Calculated properties

DFT-r2SCAN predicts that CuHg$_{2}$GaSe$_{4}$ (I$\bar{4}$) (+0.75% shear deformation between [110] and [001]) (remark: without LO-TO splitting) has an ω$_{max}$(Γ) of 239 cm-1. MACE-MPA-0 (machine-learned potential) gives hexagonal WSi2 (P6222) (+1% uniaxial strain along [1-100]) (remark: without LO-TO splitting) an ω$_{max}$(Γ) of 432 cm-1. In experiments on WSi2 (I4/mmm), the highest zone-centre phonon is 450 cm⁻¹ (film, Raman scattering). DFT-PBEsol gives HfPtCu$_{2}$ (P4/mmm) (remark: without LO-TO splitting) an ω$_{max}$(Γ) of 189 cm-1. DFT-PBEsol predicts that TiV$_{2}$C$_{2}$ (R$\bar{3}$m) (remark: without LO-TO splitting) has an ω$_{max}$(Γ) of 678 cm-1. DFT (LDA) predicts that In3Ir2Ag (P4/mmm) (remark: without LO-TO splitting) has an ω$_{max}$(Γ) of 196 cm-1. DFT-r2SCAN predicts that Cu$_{2}$IrHg (P4/mmm) (remark: without LO-TO splitting) has an ω$_{max}$(Γ) of 207 cm-1. SevenNet-0+D3(BJ) (machine-learned potential) predicts that In$_{2}$Ga$_{2}$S$_{3}$Se (Cm) (+2% (100) biaxial strain) (remark: without LO-TO splitting) has an ω$_{max}$(Γ) of 299 cm-1. DFT-PBEsol gives NbVN$_{2}$ (P3m1) (remark: without LO-TO splitting) an ω$_{max}$(Γ) of 657 cm-1. DFT-PBEsol predicts that Ca$_{3}$SnS$_{4}$ (P4/mmm) (remark: without LO-TO splitting) has an ω$_{max}$(Γ) of 266 cm-1. PET-OMat-S (machine-learned potential) gives Zr4GeC2S (P-6m2) (remark: without LO-TO splitting) an ω$_{max}$(Γ) of 553 cm-1. DFT-HSE06 gives VAl$_{2}$W$_{3}$ (P4/mmm) (remark: without LO-TO splitting) an ω$_{max}$(Γ) of 360 cm-1. PET-OMat-S (machine-learned potential) predicts that Hf$_{2}$ZrIr$_{6}$Pt$_{3}$ (C2/m) (-0.75% (001) biaxial strain) (remark: without LO-TO splitting) has an ω$_{max}$(Γ) of 213 cm-1. DFT-PBEsol predicts that BaLu$_{3}$ (P4/mmm) (remark: without LO-TO splitting) has an ω$_{max}$(Γ) of 112 cm-1. PET-OMat-S (machine-learned potential) gives GeSiC (P3m1) (at 9 GPa) (remark: without LO-TO splitting) an ω$_{max}$(Γ) of 768 cm-1. DFT-r2SCAN predicts that Ba$_{3}$NiO$_{4}$ (R$\bar{3}$c) (+1.2% uniaxial strain parallel to [11$\bar{2}$0]) (remark: without LO-TO splitting) has an ω$_{max}$(Γ) of 605 cm-1. DFT (LDA) predicts that SnPbSi (P-3m1) (remark: without LO-TO splitting) has an ω$_{max}$(Γ) of 318 cm-1. DFT-PBEsol predicts that Pd$_{2}$CuSn$_{4}$ (R$\bar{3}$m) (+1.6% (10$\bar{1}$0) biaxial strain) (remark: without LO-TO splitting) has an ω$_{max}$(Γ) of 207 cm-1. DFT-r2SCAN predicts that AlSb (F-43m) (+2% uniaxial strain along [110], other dimensions held) (remark: without LO-TO splitting) has an ω$_{max}$(Γ) of 311 cm-1. Measurements on unstrained AlSb (F-43m) find a highest zone-centre phonon of 319 cm⁻¹ (infrared reststrahlen reflectivity). DFT-r2SCAN gives VRu$_{2}$Zn (P4/mmm) (-1% uniaxial strain parallel to [110]) (remark: without LO-TO splitting) an ω$_{max}$(Γ) of 272 cm-1. DFT-PBEsol predicts that Ga$_{2}$AlBP$_{4}$ (Amm2) (-4.5% uniaxial strain parallel to [010]) (remark: without LO-TO splitting) has an ω$_{max}$(Γ) of 653 cm-1. DFT-r2SCAN predicts that tetragonal BaWO$_{4}$ (+3% (001) biaxial strain) (remark: without LO-TO splitting) has an ω$_{max}$(Γ) of 929 cm-1. Measurements on unstrained BaWO4 (scheelite, I41/a) find a highest zone-centre phonon of 926 cm⁻¹ (single crystal, 300 K, Raman scattering). DFT-r2SCAN predicts that MgAgI3 (R-3) (remark: without LO-TO splitting) has an ω$_{max}$(Γ) of 229 cm-1. DFT-PBEsol gives Nb$_{5}$W$_{3}$ (P4/mmm) (remark: without LO-TO splitting) an ω$_{max}$(Γ) of 253 cm-1. MACE-MPA-0 (machine-learned potential) predicts that Na$_{2}$CdSTe (P3m1) (+2.25% shear deformation between [1$\bar{1}$00] and [0001]) (remark: without LO-TO splitting) has an ω$_{max}$(Γ) of 229 cm-1. DFT-PBEsol predicts that Sr$_{2}$PtTeO$_{6}$ (C2/m) (remark: without LO-TO splitting) has an ω$_{max}$(Γ) of 698 cm-1. DFT-PBEsol gives ZnY$_{2}$O$_{4}$ (Cmcm) (remark: without LO-TO splitting) an ω$_{max}$(Γ) of 563 cm-1. DFT-r2SCAN predicts that TlSbCl$_{6}$ (C2/m) (remark: without LO-TO splitting) has an ω$_{max}$(Γ) of 345 cm-1. DFT-HSE06 gives cubic Mn$_{3}$Ga (Fm$\bar{3}$m) (remark: doubtful; without LO-TO splitting) an ω$_{max}$(Γ) of 209 cm-1. DFT-HSE06 gives TaNb5 (Cmmm) (on the lattice of TaMo5) (remark: without LO-TO splitting) an ω$_{max}$(Γ) of 261 cm-1. DFT-HSE06 gives RbNa3Te2 (P-3m1) (on the lattice of RbAg3Te2) (remark: without LO-TO splitting) an ω$_{max}$(Γ) of 338 cm-1. DFT-PBEsol gives ZnHfN$_{2}$ (I$\bar{4}$2d) (+0.8% (001) biaxial strain) (remark: without LO-TO splitting) an ω$_{max}$(Γ) of 735 cm-1. DFT-HSE06 gives PdAuIn$_{2}$ (P$\bar{3}$m1) (remark: without LO-TO splitting) an ω$_{max}$(Γ) of 191 cm-1.